Calculated properties

Within r2SCAN, NiAu₁₄In [Amm2] is found to have a 5p-projected electron count per In site in the occupied bands of 2.5 and a DOS-weighted average of E − EF over occupied In 5p states of -4.46 eV. Within r2SCAN, Sr₂Pb₂DyCu₃O₈ [P4/mmm] is found to have an electron band mass of 0.94 m₀. Within r2SCAN+U, Mn5VO8 [C2/m] is found to have a ∂Eg/∂p of -3.2 meV/GPa, a theoretical slope of Eg versus the natural logarithm of volume of 0.40 eV, a theoretical change in the smallest direct energy gap per unit volumetric strain of 0.92 eV, a fractional change in magnetic moment per fractional change in volume of 0.13 and a bulk modulus of 128 GPa. monoclinic K₂AgF₄ was studied in r2SCAN, where its volume per atom equals 17.3 Å^3/atom. Measurements on K2AgF4 (Cmce) find a volume of 17.95 Å³/atom (200 K, diffraction).